DFT results

Crystal  Symmetry  System  Method  Remark  Average volume per atom [A^3/atom]  measured
TaSiC₂  P6₃mc  +1.5% (0001) biaxial strain  PET-MAD-S 1.6 (machine-learned potential)  -  12.5  -
NbTi3Si2Ge2  Pmmm  -  DFT (PBEsol)  -  15.2  -
wurtzite CdTe  P63mc  -  DFT (PBEsol)  -  33.9  CdTe (F-43m): volume = 34.01 Å³/atom (diffraction)
C  P43212  -  DFT (PBE)  -  5.6  C (Fd-3m): volume = 5.67 Å³/atom (293 K, diffraction)
MoWN₂  Cc  -  PET-OMat-S (machine-learned potential)  -  10.2  -
CuRbO  I4/mmm  -  DFT (PBEsol)  -  21.2  volume = 22.04 Å³/atom (diffraction)
LiHO  Pmc2₁  -  DFT (PBE)  -  7.9  LiHO (P4/nmm): volume = 9.08 Å³/atom (diffraction)
NiFeMn₂  P4mm  +3% strain applied along the [100] axis  DFT (PBEsol)  doubtful  10.7  -